Computed values

[GGA-PBEsol] Ba4Bi3NaO (space group I4/mcm, #140), +1% uniaxial deformation along [001]: volume = 36 Å³ per atom
[MACE-MPA-0 (machine-learned potential)] Cd6Se5Te (space group Cm, #8), +1.5% equibiaxial strain in (010): energy relative to the unstrained cell = 2.575 meV/atom, mean in-plane stress, positive in tension = 0.884 GPa
[r²SCAN] Pt2Cu3Al5 (space group P4/mmm): volume = 14 Å³ per atom
[mBJ] Ga2O6ScY (space group P-3m1, #164): calculated band gap = 4.8 eV
[PBE+U] Cr2LaLiO6 (space group Pmc21, #26): largest spin moment on one atom = 2.230 μB
[SevenNet-l3i5 (machine-learned potential)] B1 zirconium nitride, +4.5% equibiaxial strain in (110): volume = 13 Å³ per atom [expt.: unstrained ZrN (Fm-3m): volume = 11.99 Å³/atom (diffraction)]
[GGA-PBEsol] Al2O8SbTa (space group P2, #3): calculated band gap = 3.2 eV
[PET-OMAD-S (machine-learned potential)] AuPdSn8 (space group C222, #21), -1.5% equibiaxial strain in (100): energy relative to the unstrained cell = 2.890 meV/atom, mean in-plane stress, positive in tension = -1.340 GPa
[PET-OMat-S (machine-learned potential)] PdPtNi2 (space group R-3m) (remark: without LO-TO splitting): highest zone-center phonon frequency = 249 cm⁻¹
[MACE-MPA-0 (machine-learned potential)] Al2CdO6Sn (space group P-6m2, #187), under an applied pressure of 9 GPa: volume = 12 Å³ per atom
[GGA-PBEsol] AsCd2Cl (space group P3m1, #156): lattice constant a = 4.420 Å, lattice constant c = 6.729 Å, density = 4.889 g/cm³, mean distance to the nearest neighbour = 2.598 Å, shortest distance from Cl to its first shell of neighbours = 2.761 Å, longest distance from Cl to its first shell of neighbours = 2.941 Å
[optB88-vdW] ordered InSe0.5S0.5, freestanding sheet, +1.5% in-plane biaxial strain: hole mass (harmonic mean over directions) = 3.205 m_e
[RPBE+D3] AlBP2, freestanding sheet: ionization potential = 5.2 eV
[GGA-PBE] Ga2Pt3Sn2 (space group Cm, #8): density of states within about 0.2 eV of the Fermi level = 0.407 states/eV per atom
[HSE03] Al4NP3 (space group R3m, #160): calculated smallest direct gap = 0.982 eV
[PET-OMat-S (machine-learned potential)] BrCl5Cs2InSb (space group I4mm, #107): volume = 38 Å³ per atom
[MEAM (force field)] Al2CoNi (space group P21, #4), under an applied pressure of 6 GPa: volume = 12 Å³ per atom
[RPBE] Al2As3GaInP (space group Pm, #6), biaxially strained by +1.5% in the (001) plane, cell otherwise fixed (remark: doubtful): hole mass (harmonic mean over directions) = 0.177 m_e
[GGA-PBE] HfZrO4 (space group Pc): calculated band gap = 4.0 eV
[rev-vdW-DF2] ordered W0.25Mo0.75Te2 (space group Imm2, #44), +1.2% uniaxial deformation along [001]: volume = 26 Å³ per atom
[revPBE] 4H-silicon carbide, biaxially strained by +4.5% in the (0001) plane, cell otherwise fixed: calculated band gap = 1.9 eV [expt.: unstrained SiC (4H, P63mc): band gap = 3.26 eV (300 K)]
[GGA-PBE] HgSTeZn (space group R3m, #160): density = 6.279 g/cm³, mean distance to the nearest neighbour = 2.493 Å, lattice constant a = 4.317 Å, lattice constant c = 20.93 Å, mean distance from the Zn site to its 4 nearest neighbours = 2.579 Å
[GGA-PBE] Ti4Co5Pt (space group P4/mmm), +2% biaxial strain in the (001) plane: lattice constant a = 3.087 Å, lattice constant c = 14.04 Å, density = 8.453 g/cm³, mean distance to the nearest neighbour = 2.524 Å, shortest distance from Pt to its first shell of neighbours = 2.670 Å, longest distance from Pt to its first shell of neighbours = 3.087 Å
[PET-MAD-S 1.6+D3(BJ) (machine-learned potential)] half-Heusler GePtTi (space group F-43m, #216): volume = 17 Å³ per atom
[SevenNet-l3i5 (machine-learned potential)] CdMgO3Zn (space group Cm, #8), -1.5% equibiaxial strain in (001): volume = 14 Å³ per atom
[GGA-PBE] In5Sn (space group C2/m, #12), -0.75% equibiaxial strain in (010): density of states within about 0.2 eV of the Fermi level = 0.489 states/eV per atom, energy relative to the unstrained cell = 0.247 meV/atom, mean in-plane stress, positive in tension = -0.192 GPa
[GGA-PBE] MnNiO2 (space group C2/m), on the lattice of FeNiO2: net magnetic moment = 0.0 μB per atom
[DFT-LDA] delta-molybdenum mononitride (space group P63mc, #186): density of states within about 0.4 eV of the Fermi level = 0.394 states/eV per atom
[rev-vdW-DF2] CN4Nb4Ta (space group Amm2, #38), under an applied pressure of 4 GPa: volume = 11 Å³ per atom
[GGA-PBE] MnCoPt3Ni3 (space group Pmm2): density of states within about 0.2 eV of the Fermi level = 1.088 states/eV per atom, spin polarisation near the Fermi level = -55.00 %, largest spin moment on one atom = 3.624 μB
[GGA-PBEsol] tetragonal perovskite lead titanate: lowest optical phonon at the zone centre (negative if imaginary) = 89.37 cm⁻¹
[SevenNet-l3i5 (machine-learned potential)] N2TaTi (space group P4/mmm, #123): formation energy = -1.4 eV per atom